First-principles data

Crystal  Space group  Case  Method  Result  lab value
HfGeN2  P4/mmm  -  DFT-PBEsol  density of states within about 0.2 eV of the Fermi energy 0.366 states/eV per atom; average electron speed at the Fermi level 7.265 10⁵ m/s  -
hexagonal close-packed Ni  -  -  DFT-PBEsol  density of states within about 0.2 eV of the Fermi energy 1.987 states/eV per atom; average electron speed at the Fermi level 1.988 10⁵ m/s; spin polarization P close to the Fermi level -82.92 %; maximum atom-resolved spin moment 0.643 μB  Ni (Fm-3m): ordered moment = 0.6 μB (for Ni, reduced to saturation at 0 K)
Gd₂AuSn₄  P-4m2  +2.4% uniaxial strain along [100], other dimensions held  DFT-PBEsol  density of states within about 0.2 eV of the Fermi energy 0.553 states/eV per atom; spin polarization P close to the Fermi level -22.37 %; maximum atom-resolved spin moment 6.794 μB; strain energy per atom 4.121 meV atom⁻¹; uniaxial stress σ (positive in tension) 2.263 GPa  -
La2CdGe  Amm2  on the lattice of La2CdPb  DFT-PBE  density of states within about 0.2 eV of the Fermi energy 1.321 states/eV per atom; average electron speed at the Fermi level 1.773 10⁵ m/s  -
TaNbCN  P4/mmm  -1.2% biaxial strain in the (001) plane  DFT-r2SCAN  density of states within about 0.2 eV of the Fermi energy 0.364 states/eV per atom; average electron speed at the Fermi level 9.082 10⁵ m/s; strain energy per atom 8.333 meV atom⁻¹; avg. in-plane stress (+ = tension) -10.19 GPa  -
CsCl-type BeCo  -  -  DFT-r2SCAN  density of states within about 0.2 eV of the Fermi energy 0.886 states/eV per atom; average electron speed at the Fermi level 3.632 10⁵ m/s; spin polarization P close to the Fermi level -65.54 %; maximum atom-resolved spin moment 0.555 μB  -
GaSbBr  P-3m1  -  r²SCAN+rVV10  density of states within about 0.2 eV of the Fermi energy 0.397 states/eV per atom  -
TiAl  P-6m2  -  DFT-r2SCAN  density of states within about 0.2 eV of the Fermi energy 1.160 states/eV per atom; average electron speed at the Fermi level 3.167 10⁵ m/s  -
CoAl₃  Pm-3m  +3% uniaxial strain along [111]  AM05  density of states within about 0.2 eV of the Fermi energy 0.386 states/eV per atom; strain energy per atom 6.175 meV atom⁻¹; uniaxial stress σ (positive in tension) 4.789 GPa  -
HfZr₂MoC₂N₂  Cm  +1.5% biaxial strain in the (001) plane  DFT-PBEsol  density of states within about 0.2 eV of the Fermi energy 0.525 states/eV per atom; strain energy per atom 5.986 meV atom⁻¹; avg. in-plane stress (+ = tension) 5.383 GPa  -
Pt2Pd2GeSi3  Pm  -  DFT-r2SCAN  density of states within about 0.2 eV of the Fermi energy 0.229 states/eV per atom  -
NbP  Fm-3m  -  DFT-PBEsol  density of states within about 0.2 eV of the Fermi energy 0.729 states/eV per atom; average electron speed at the Fermi level 6.768 10⁵ m/s; modulus of rigidity (Hill average) 90.49 GPa; VRH Young's modulus 233.5 GPa; relative total energy (I41md phase taken as zero) 413.4 meV atom⁻¹; VRH Poisson's ratio 0.290  -